First-principles data

Cu2CdSiS4 [Pmn21] was studied in HSEsol, where its volume equals 18.8 Å³ per atom. Experiment gives Cu2CdSiS4 (Pmn21) a volume of 19.24 Å³/atom (diffraction). Ge3Ru2 [P-4c2] was studied in r2SCAN+rVV10, where its volume equals 15.1 Å³ per atom. Experimentally, it has a volume of 14.76 Å³/atom (diffraction). AlCu2Mn Heusler alloy was studied in r2SCANh, where its volume equals 13.0 Å³ per atom. Measurements on it find a volume of 13.17 Å³/atom (diffraction). Heusler Pd2SnTi [Fm-3m] was studied in vdW-DF3-opt2, where its volume equals 16.5 Å³ per atom. β-AgI [P63mc] was studied in GGA-PBE, where its volume equals 36.4 Å³ per atom. As measured, it has a volume of 34.03 Å³/atom (diffraction). rocksalt CTi was studied in revPBE, where its volume equals 10.3 Å³ per atom. Experiment gives it a volume of 10.13 Å³/atom (diffraction). Within B3LYP, alpha-TeO2 [P41212] is found to have a volume of 16.4 Å³ per atom. When it is measured, the volume is 14.66 Å³/atom (diffraction). Within vdW-DF2, Cr [Im-3m] is found to have a volume of 12.4 Å³ per atom. In experiments on it, the volume is 11.99 Å³/atom (diffraction). KS8Sb5 [Pc] was studied in r2SCAN+D4, where its volume equals 26.1 Å³ per atom. P2Pd3S8 [P-3m1] was studied in vdW-DF-cx, where its volume equals 22.5 Å³ per atom. Measurements on P2Pd3S8 (P-3m1) find a volume of 22.54 Å³/atom (diffraction). Cu3Au-type Pd3Sn was studied in optB88-vdW, where its volume equals 16.5 Å³ per atom. Measurements on Pd3Sn (Pm-3m) find a volume of 15.71 Å³/atom (diffraction). Within MACE-MPA-0 (a learned potential that was trained on PBE), at its own relaxed structure and not DFT's, phenacite (Be2O4Si) is found to have a volume of 9.1 Å³ per atom. Experiment gives Be2O4Si (R-3) a volume of 8.85 Å³/atom (diffraction). Within LAK, cubic Laves phase Fe2Y is found to have a volume of 18.3 Å³ per atom. Within vdW-DF-cx, Au3Ho [Pmmn] is found to have a volume of 19.0 Å³ per atom. In the lab, it shows a volume of 19.13 Å³/atom (diffraction). half-Heusler PtSbY was studied in HSE06+D3, where its volume equals 22.5 Å³ per atom. Experimentally, PtSbY (F-43m) has a volume of 23.05 Å³/atom (diffraction). Within SCAN, A15 Nb3Sn is found to have a volume of 18.5 Å³ per atom. As measured, Nb3Sn (Pm-3n) has a volume of 18.64 Å³/atom (diffraction). AgGeYb [P-62m] was studied in optB86b-vdW, where its volume equals 20.4 Å³ per atom. Experimentally, it has a volume of 19.81 Å³/atom (diffraction). PdGa [P213] was studied in optB88-vdW, where its volume equals 15.3 Å³ per atom. In the lab, PdGa (P213) shows a volume of 14.68 Å³/atom (295 K, diffraction). As2Mn2Sr [P-3m1] was studied in HSE, where its volume equals 23.9 Å³ per atom. Within PBE+U, Ba3O13V4 [C2/c] (remark: it relaxed far from the starting structure) is found to have a volume of 17.6 Å³ per atom. As measured, it has a volume of 16.68 Å³/atom (diffraction). WOCl4 [I4] was studied in GGA-PBE, where its volume equals 30.9 Å³ per atom. In experiments on it, the volume is 23.94 Å³/atom (diffraction). B2 GaRu was studied in GGA-PBE, where its volume equals 13.9 Å³ per atom. In experiments on GaRu (Pm-3m), the volume is 13.64 Å³/atom (diffraction). orthorhombic InO4V was studied in PBE+D3, where its volume equals 13.8 Å³ per atom. As measured, it has a volume of 13.53 Å³/atom (diffraction). Within r²SCAN, CuLaOS [P4/nmm] is found to have a volume of 16.9 Å³ per atom. In experiments on it, the volume is 17.00 Å³/atom (diffraction). Within LAK, Ge3Sc5 [P63/mcm] is found to have a volume of 20.5 Å³ per atom. Within vdW-DF2, CaO6V2 [C2/m] is found to have a volume of 15.0 Å³ per atom. Within PBE+D3, hcp Gd [P63/mmc] is found to have a volume of 30.7 Å³ per atom. Experimentally, Gd (P63/mmc) has a volume of 33.05 Å³/atom (106 K, diffraction). Ni3S2 [R32] was studied in PBE+D3 (remark: D3 may have made this false), where its volume equals 13.0 Å³ per atom. Experimentally, Ni3S2 (R32) has a volume of 13.60 Å³/atom (diffraction). Within GGA-PBE, BKO2 [R-3c] is found to have a volume of 15.1 Å³ per atom. Measurements on it find a volume of 14.37 Å³/atom (diffraction). B3CsGeO7 [Pna21] was studied in MS2, where its volume equals 13.8 Å³ per atom. As measured, B3CsGeO7 (Pna21) has a volume of 13.69 Å³/atom (293 K, diffraction). Within optB88-vdW, CMgNi3 [Pm-3m] is found to have a volume of 11.1 Å³ per atom. Within HSEsol, hexagonal close-packed Ru is found to have a volume of 12.9 Å³ per atom. In the lab, it shows a volume of 13.55 Å³/atom (diffraction).